DFT-HSE06 predicts that tetragonal palladium(II) fluoride (started as Pnnm) (remark: doubtful: it includes the strain energy of another functional's geometry) has a formation energy per atom of -1.13 eV atom⁻¹. Experimentally, it has a formation enthalpy of -495 kJ/mol (at 298 K, by solution calorimetry).
DFT-r2SCAN predicts that LaNiRhSbSn (P4/nmm, No. 129) has a formation energy per atom of -0.82 eV atom⁻¹.
TM gives Cd3Hf4MgN8 (C2, No. 5) (remark: doubtful: it includes the strain energy of another functional's geometry) a formation energy per atom of -0.90 eV atom⁻¹.
PET-OMat-S (machine-learned potential) predicts that Ge5Mn12 (R32, No. 155) has a formation energy per atom of -0.09 eV atom⁻¹.
MACE-MPA-0 (machine-learned potential) gives Cu6Pt (Fmmm, No. 69) a formation energy per atom of 0.02 eV atom⁻¹.
MS2 predicts that Cd2STe4Zn3 (R3m, No. 160) (remark: doubtful: it includes the strain energy of another functional's geometry) has a formation energy per atom of -0.39 eV atom⁻¹.
DFT (LDA) gives FeMgMnV (P-43m, No. 215) (remark: doubtful: it includes the strain energy of another functional's geometry) a formation energy per atom of 0.29 eV atom⁻¹.
rev-vdW-DF2 predicts that Pt2S3Se3Sn (P3m1, No. 156) has a formation energy per atom of -0.40 eV atom⁻¹.